rutile magnesium fluoride(100) (P4<sub>2</sub>/mnm, No. 136) was studied in r2SCAN+rVV10, where its surface energy per unit area equals 1.01 J/m2.
NbNiC (P4/mmm) (double counting: fixed, bands: pbesol, kelvin: 600) was studied in PBEsol+DMFT at 600 K with a fixed double counting, paramagnetic, where its band gap of the paramagnetic state from DMFT equals 0.0 eV, its ratio of the DMFT effective mass to the band mass equals 1.61, its DMFT electronic specific heat coefficient per formula unit equals 6.3 mJ/(mol K²), its DMFT long-time local moment along one axis in the paramagnetic state, maximum over sites equals 0.46 Bohr magnetons and its maximum DMFT instantaneous local moment √⟨m_z²⟩ equals 1.67 Bohr magnetons.
monoclinic CaNF (C2/m, No. 12) was studied in r2SCAN, where its formation enthalpy equals -2.35 eV/atom.
monoclinic Au<sub>2</sub>HgAs<sub>2</sub> (C2/m, No. 12) was studied in r2SCAN+rVV10, where its formation enthalpy equals -0.04 eV/atom.
WOSe (P21/m) was studied in r2SCAN+rVV10, where its volumetric mass density equals 9.37 g/cm^3, its energy relative to competing phases equals 161 meV per atom, its cohesion energy equals 5.87 eV/atom and its DOS(E<sub>F</sub>) equals 0.22 per eV per atom.
Within r2SCAN, tetragonal MgTi<sub>4</sub>Fe<sub>2</sub> (I4/mmm, No. 139) is found to have an incompressibility of 92 GPa.
orthorhombic MgZnBeO<sub>3</sub> (Cmc2<sub>1</sub>, No. 36) was studied in r2SCAN, where its average volume per atom equals 8.7 A^3/atom.
Within r2SCAN, trigonal Zr<sub>3</sub>Tl<sub>2</sub>B<sub>4</sub> (P-3m1, No. 164) is found to have a magnetization M of 0.08 μB per atom.
Within r2SCAN, tetragonal TmScMn<sub>2</sub>C<sub>2</sub> (P-4m2, No. 115) is found to have a current spin polarization P (maximized over direction) of 44 %, a largest altermagnetic splitting between spin-up and spin-down bands of 1.90 eV, an average altermagnetic (AM) splitting of opposite-spin bands of 0.912 eV and an energy by which the lowest altermagnetic ordering is favored over its best non-AM competitor of 13.3 meV per magnetic atom.
triclinic MgGa<sub>2</sub>SnO<sub>6</sub> (P-1, No. 2) was studied in r2SCAN, where its magnetization M equals 0.00 μB per atom.
Within a learned potential, on a structure that the potential relaxed and DFT didn't, triclinic NiGaSbS<sub>4</sub> (P-1, No. 2) is found to have a volume of the MLFF-optimized structure without DFT optimization of 21.91 A^3/atom, an E<sub>f</sub> (MLIP energy and geometry, not DFT-relaxed) of -0.435 eV/atom and a ML-potential decomposition energy (negative if stable, structure relaxed by the potential and not by DFT) of 133 meV per atom.
Within r2SCAN+DMFT at 600 K with a fixed double counting, monoclinic NbV<sub>5</sub>C<sub>3</sub> (C2/m, No. 12) is found to have a share of the density of states projected onto magnetic ions at the poorer gap edge in dynamical mean-field theory (0 if there is no gap or a wide band sets it) of 0.00 %.
monoclinic Tc<sub>4</sub>Os<sub>3</sub>Al (C2/m, No. 12) (non-spin-polarized) was studied in r2SCAN, where its average volume per atom equals 14.1 A^3/atom.
Within r2SCAN+rVV10, rhombohedral Te<sub>3</sub>SeO<sub>12</sub> (R-3, No. 148) is found to have a volumetric mass density of 6.27 g/cm^3, an energy relative to competing phases of 82 meV per atom and a cohesion energy of 3.60 eV/atom.
Cs7(CN)Br6 (R3) was studied in diffusion Monte Carlo on cohesion (with LDA's fixed nodes, against r2SCAN), where its diffusion Monte Carlo correction to the cohesive energy equals 0.15 eV/atom.
Within r2SCAN+U, monoclinic Li<sub>5</sub>Mn<sub>2</sub>O<sub>8</sub> (Pm, No. 6) is found to have a formation enthalpy of -1.82 eV/atom.
triclinic PtHf<sub>2</sub>S<sub>5</sub> (P-1, No. 2) was studied in r2SCAN+rVV10, where its volumetric mass density equals 6.85 g/cm^3, its energy relative to competing phases equals 131 meV per atom and its cohesion energy equals 5.71 eV/atom.
Within r2SCAN, triclinic Zn<sub>3</sub>Ge<sub>3</sub>N<sub>4</sub> (P1, No. 1) is found to have a formation enthalpy of -0.21 eV/atom.
Heusler Ni<sub>2</sub>TaGa was studied in r2SCAN, where its average volume per atom equals 13.0 A^3/atom. Experiment gives it a volume of 13.05 Å³/atom (diffraction).
Within r2SCAN, monoclinic Cu<sub>2</sub>TaAl (C2/m, No. 12) is found to have a volumetric mass density of 10.12 g/cm^3, an energy relative to competing phases of 69 meV per atom, a cohesion energy of 5.01 eV/atom and a DOS(E<sub>F</sub>) of 0.40 per eV per atom.
Within r2SCAN+rVV10, monoclinic Mn<sub>2</sub>CrSbS<sub>6</sub> (C2/c, No. 15) (remark: the magnetic order is undecided) is found to have a max. atomic moment of 4.01 Bohr magnetons, a saturation magnetic polarisation J<sub>s</sub> of 0.40 T, an unsigned degree of spin polarisation at E<sub>F</sub> of 22 % and an energy gain of the FM state over the most stable alternative spin configuration of -3 meV per magnetic atom.
Within r2SCAN, tetragonal zinc silicon phosphide (P-4m2, No. 115) is found to have an average volume per atom of 18.9 A^3/atom.
Within HSE06, MoBO3 (R-3c) is found to have a calculated smallest direct band-gap energy E<sub>g</sub>,dir of 3.32 eV and a calculated fundamental gap including spin–orbit effects of 3.09 eV.
monoclinic InGa<sub>2</sub>AlO<sub>6</sub> (P2/m, No. 10) was studied in r2SCAN, where its formation enthalpy equals -2.31 eV/atom.